According to optB88-vdW, GeSi3C3Sn [P3m1] has a theoretical E_gap of 0.00 eV.
According to HSE06@PBE, WMoO6 [Pm] has a theoretical E_gap of 3.05 eV.
According to LDA, a sheet of Sc2Bi2As3I3 [C2/m] (1 layer) has a theoretical E_gap of 0.00 eV.
According to BLYP, the (111) face of Cd3Nb [Pm-3m] (4.9 Å thick film) has a theoretical E_gap of 0.00 eV.
Experimentally, MgSnN2 (alloy, Fm-3m) has a band gap of 2.3 eV. At the LDA level, MgSnN2 (magnesium tin nitride) [P-6m2] shows a theoretical E_gap of 0.00 eV.
At the r2SCAN+D3(BJ)-ATM level, the (110) surface of TiZrC2 [P4/mmm] (15.9 Å film) shows a theoretical E_gap of 0.00 eV.
According to HSE06@PBE, AlGaInAs3 [Imm2] has a theoretical E_gap of 1.21 eV.
In the lab, bulk GaN (P63mc) shows a band gap of 3.4 eV (bulk). According to PBEsol+D3(BJ), the (10-10) face of wurtzite gallium nitride [P6_3mc] (5.5 Å thick film) has a theoretical E_gap of 1.99 eV.
Experiment gives bulk SnSe2 (P-3m1) a band gap of 1.02 eV. According to MS2, a sheet of 1T-SnSe2 [P-3m1] (2 layers) has a theoretical E_gap of 0.94 eV.
In the lab, SnSSe (alloy, P-3m1) shows a band gap of 1.59 eV (nanostructure, diffuse reflectance). According to HSE06, an isolated sheet of SnSSe [P3m1] (3-layer-thick film) has a theoretical E_gap of 1.51 eV.
At the HSE06@PBE level, the (001) face of scheelite-type sodium perrhenate (11.5 Å thick film) shows a theoretical E_gap of 5.17 eV.
Experiment gives ZrO2 (P21/c) a band gap of 5.5 eV. At the HSE06@PBE level, monoclinic ZrO2 [P21/c] shows a theoretical E_gap of 5.58 eV.